Simulation summary

Q: What does a learned potential, on a structure that the potential relaxed and DFT didn't give for Zn2Cs3Sb2 (R-3m, rhombohedral)?
A: The mean atomic volume of the structure optimised with a machine-learned potential and not with DFT is 42.27 Å3/atom, the energy of formation ΔE_f from a machine-learned interatomic potential at the geometry optimized with that potential rather than DFT is -0.397 eV/atom and the machine-learned force field energy above the hull of competing phases (MLFF-optimised geometry, not optimised by DFT) is 78 meV per atom.

Task: estimate the rev-vdW-DF2 result for tetragonal YC2.
Answer: formation enthalpy -0.32 eV/atom
Experiment gives it a formation enthalpy of -26 kcal/mol (298.15 K).

Q: What does r2SCAN give for Ga3O3N (R-3m, rhombohedral)?
A: The ρ is 6.25 g/cc, the formation energy ΔE_cp relative to the most competing phases is 46 meV per atom and the E_coh is 4.71 eV/atom.

Q: What does r2SCAN give for a (100)-oriented surface of Sn5Ag3P6 (I-43m, cubic) (remark: may be polar)?
A: The surface energy γ is 0.72 J/m2.

Task: estimate the r2SCANh result for Al8In8HgCu16S31 (P1, triclinic).
Answer: ρ 4.35 g/cc

Q: What does r2SCAN give for a (110)-oriented surface of PdNiMo (Pmmn, orthorhombic) (spin polarisation off)?
A: The work function φ is 4.90 eV.

Q: What does r2SCAN give for Al2La2O (Fd-3m, cubic)?
A: The formation enthalpy is -1.50 eV/atom.

Q: What does r2SCAN give for In12Tl2Mg5Si5Sb4P20 (I-42m, tetragonal)?
A: The ρ is 4.28 g/cc and the E_coh is 3.35 eV/atom.

Q: What does r2SCAN+U give for Mg9CuO10 (C2/m, monoclinic)?
A: The max. atomic moment is 0.72 Bohr magnetons, the saturation magnetisation μ_0M_s is 0.00 T and the energy gain of the FM state over the most stable alternative spin configuration is -1 meV per magnetic atom.

Task: estimate the r2SCAN result for Nb4Sc4F27 (I4/mmm, tetragonal).
Answer: mean atomic volume 15.3 Å3/atom

Q: What does r2SCAN+rVV10 give for ClO3F (R3m)?
A: The E_ST (hole) is 0.09 eV and the self-trapped hole level depth is 0.32 eV.

Q: What does r2SCAN give for a (101)-oriented surface of Cd3B2O6 (Pnnm, orthorhombic)?
A: The ionization potential (IP) is 5.92 eV.

Q: What does HSE06 give for AgAcBaTe3 (Pnma, orthorhombic)?
A: The calculated smallest valence-to-conduction band separation at the same k-point is 1.80 eV.

Q: What does r2SCAN give for Ni4InSn3 (Pmmn)?
A: The mean atomic volume is 17.1 Å3/atom.

Q: What does r2SCAN give for a (201)-oriented surface of Al2Zn3IrNi6 (P1, triclinic) (spin polarisation off)?
A: The surface energy γ is 1.90 J/m2.

Q: What does r2SCAN+rVV10 give for Al3Co2Te8 (P-3m1, trigonal)?
A: The formation enthalpy is -0.27 eV/atom.

Task: estimate the r2SCAN result for Ta4Cu5O12 (C2/m, monoclinic) (remark: the magnetic order is undecided).
Answer: max. atomic moment 0.11 Bohr magnetons, saturation magnetisation μ_0M_s 0.04 T and magnitude of the spin polarisation of the Fermi-level density of states 44 %

Q: What does the study of a defect (r2SCAN, against HSE06's band edges) give for As(Se) in AgLaOSe (P4/nmm, tetragonal)?
A: The defect formation energy E_f (E_F at midgap, most favorable chemical potentials) is 0.71 eV.

Task: estimate the r2SCAN result for ZnCo2 (I4/mmm, tetragonal).
Answer: formation enthalpy 0.01 eV/atom

Q: What does MS2 give for H(i) in InZnAu4Ca (I-4m2, tetragonal)?
A: The difference in total cell magnetic moment (with minus without one interstitial H atom) is 0.00 Bohr magnetons.

Q: What does r2SCAN+rVV10 give for NaNO3 (Pnma)?
A: The mean atomic volume is 11.5 Å3/atom.
Experiment gives NaNO3 (R-3c) a volume of 12.50 Å³/atom (diffraction).

Task: estimate the r2SCAN result for Al3Ni2La (Cmcm, orthorhombic).
Answer: incompressibility 106 GPa

Q: What does r2SCAN+rVV10 give for PtRuAs (Fm-3m, cubic)?
A: The ρ is 13.00 g/cc, the E_coh is 5.49 eV/atom and the electronic density of states at the Fermi level N(E_F) is 0.33 per eV per atom.

Q: What does r2SCAN give for a (100)-oriented surface of Zn7Mg3Li10N10 (Pmn2_1, orthorhombic)?
A: The surface energy γ is 1.29 J/m2.

Task: estimate the r2SCAN result for the (01-18) surface of HfTi3C4 (R-3m).
Answer: r2SCAN molecular adsorption energy of NH3 -0.97 eV

Q: What does r2SCAN+rVV10 give for Cu(i) in Cd3Te2Se (Cc, monoclinic) (remark: in a cell of 12 atoms, may include the filling of a band)?
A: The E_bind (single Cu interstitial) is -2.04 eV.

Task: estimate the r2SCAN+U result for Al3UMo4O20 (P-1).
Answer: ρ 4.14 g/cc and formation energy ΔE_cp relative to the most competing phases 117 meV per atom

Task: estimate the r2SCAN result for the (01-11) surface of Sc2ZrRe3Os2 (R-3m).
Answer: surface energy γ 2.75 J/m2

Q: What does r2SCAN give for half-Heusler SnPtHf?
A: The formation enthalpy is -1.08 eV/atom.

Q: What does r2SCAN+U give for VO2(M1) (P21/c)?
A: The calculated smallest valence-to-conduction band separation at the same k-point is 0.62 eV.

Q: What does r2SCAN give for CuLa3ON2 (P4/mmm, tetragonal)?
A: The incompressibility is 124 GPa.

Task: estimate the r2SCAN+rVV10 result for AlGa2Cs3Te6 (I4/mcm, tetragonal).
Answer: ρ 5.05 g/cc, formation energy ΔE_cp relative to the most competing phases 30 meV per atom and E_coh 3.16 eV/atom